Computed values

SrZn2N2 (strontium zinc nitride) (P2/m), +1.6% uniaxial strain along [100]
functional: PBEsol
density of states within about 0.2 eV of the Fermi energy: 0.211 states/eV per atom
strain energy per atom: 0.995 meV per atom
uniaxial stress (tension positive): 1.489 GPa

Y2O2Te (I4/mmm), +2% biaxial strain in the (001) plane
functional: HSE06@PBE
calculated bandgap energy: 1.73 eV

matlockite-type BaFCl
functional: r²SCAN+D4
V/N: 23.1 A^3/atom
experiment: volume = 23.25 Å³/atom (diffraction)

ordered GaP0.5As0.5 (P3m1)
functional: PBE
CBM effective mass: 0.08 m_0